{"compound": "rock-salt scandium monosulfide", "method": "PBEsol", "average volume per atom [Å³ per atom]": 17, "expt.": "volume 17.23 Å³/atom (diffraction)"}
{"compound": "L12 Ni3Ge", "space_group": "Pm-3m", "method": "MACE-MPA-0 (machine-learned potential)", "average volume per atom [Å³ per atom]": 11}
{"compound": "InI", "space_group": "Cmcm", "method": "LDA", "average volume per atom [Å³ per atom]": 34, "expt.": "volume 37.35 Å³/atom (diffraction)"}
{"compound": "Cs2AgBiBr6", "space_group": "Fm-3m", "system": "at 6 GPa", "method": "r2SCAN", "average volume per atom [Å³ per atom]": 31}